When MgCdZn2O4 (P-42m) is calculated with PET-MAD-S 1.6+D3(BJ) (machine-learned potential), the bulk modulus is 132 GPa.
When As1 Mg2 P1 Sr1 (I4mm, No. 107) is calculated with hybrid DFT (HSE06), the computed smallest direct gap is 1.841 eV.
We ran DFT (r2SCAN) on Ge1 Si3 (P3m1, No. 156) and found that its volume is 20.7 Å³ per atom.
When Br4 Cs5 H1 (I4/m, No. 87) is calculated with AM05, the mean electron mass is 0.66 electron masses.
When Hg1 Na1 Sb1 Se4 (I-4, No. 82) is calculated with DFT (r2SCAN), the lowest optical phonon at the zone centre (negative if imaginary) is 23.89 cm⁻¹, the mean electronic relative permittivity is 5.602 and the long-wavelength refractive index (mean over directions) is 2.367.
When Ru3 V2 Zn1 (P4/mmm, No. 123) is calculated with HSE12 (remark: without LO-TO splitting), the top optical phonon is 390 cm⁻¹.
When WC-type NbN is calculated with vdW-DF-cx, the volume is 10.8 Å³ per atom. In experiments on NbN (P-6m2), the volume is 10.44 Å³/atom (diffraction).
We ran DFT (LDA) on C2 P4 Si1 (Pn-3m, No. 224) and found that its density of states within about 0.4 eV of the Fermi level is 0.593 states/eV per atom.